formula & space group & case & method & result & experiment \\
\hline
ZnSe with 50% ZnTe, doped with 10^16 cm⁻³ Li, grown at 1000 °C with anion share 0.5 & - & - & HSE (33% exact exchange) defect energies in mass action & common logarithm of the number of holes per cubic centimeter 16.38; log10 of the compensating charge concentration in cm⁻³ 13.89 & - \\
Th2N2Te & P-3m1 & - & r2SCAN+rVV10 & atomic volume 21.8 A^3/atom & Th2N2Te (I4/mmm): volume = 21.81 Å³/atom (diffraction) \\
CaAc3 & Pm-3m & - & DFT (PBE) & mass density 6.78 g cm⁻³; cohesive energy (E_coh) 3.22 eV atom⁻¹; electronic density of states at the Fermi level N(E_F) 1.50 per eV per atom & - \\
zinc orthotellurate & R-3 & - & DFT (r2SCAN) & ΔH_f -1.44 eV atom⁻¹ & - \\
GaSb grown at 400 °C with anion share 0.67, incorporating 35% AlSb and 10^18.5 silicon atoms per cm³ & - & - & VASP (PBEsol with hybrid band edges) & common logarithm of the number of holes per cubic centimeter 18.37; log₁₀ solid solubility (cm⁻³) 18.10; thermodynamic supersaturation 0.0882 eV & - \\
In2Ti2O7 & Fd-3m & - & DFT (r2SCAN) & magnetization M 0.00 μ_B/atom & - \\
iron monoantimonide & Cmcm & (111) surface plane & RPBE & DFT-RPBE adsorption energy E_ads of H 0.17 eV; DFT-RPBE adsorption energy E_ads of O 0.94 eV; DFT-RPBE ΔΔE_ads(H − O) -0.76 eV & - \\
Lu3InSe6 & C2/m & (001) surface & r2SCAN+rVV10 & E_vac − E_VBM 5.49 eV & - \\
TiRh & P4/mmm & - & DFT (r2SCAN) & mass density 8.50 g cm⁻³; decomposition energy ΔE_d (compound minus competing phases) 24 meV atom⁻¹; cohesive energy (E_coh) 5.85 eV atom⁻¹; electronic density of states at the Fermi level N(E_F) 1.12 per eV per atom & TiRh (phase not stated): density = 8.31 g/cm³ \\
AcIr2B2 & I4/mmm & (001) surface plane, alt. termination & DFT (PBE) & γ_surf 1.33 J m-2 & - \\
BaPtGe3 & I4mm & (112) surface plane & DFT (PBE) & γ_surf 0.68 J m-2 & - \\
FeWN2 & P63/mmc & - & DFT (r2SCAN) & ΔH_f -0.33 eV atom⁻¹ & - \\
InAlO3 & R3c & N-for-O substitution & the study of a defect (r2SCAN, against HSE06's band edges) & defect formation energy at mid-gap under the most favorable growth conditions 3.07 eV & - \\
OV⁰ in 3C-SiC at (+0.8, +0.8, 0)% strain & - & - & ΔSCF r2SCAN & zero-phonon line 1.092 eV & - \\
LaRhGe & P2_1/c & (100) surface plane & DFT (r2SCAN) & workfunction 2.89 eV & - \\
Ti2MoSn & P4/mmm & - & DFT (r2SCAN) & magnetization M 0.00 μ_B/atom & - \\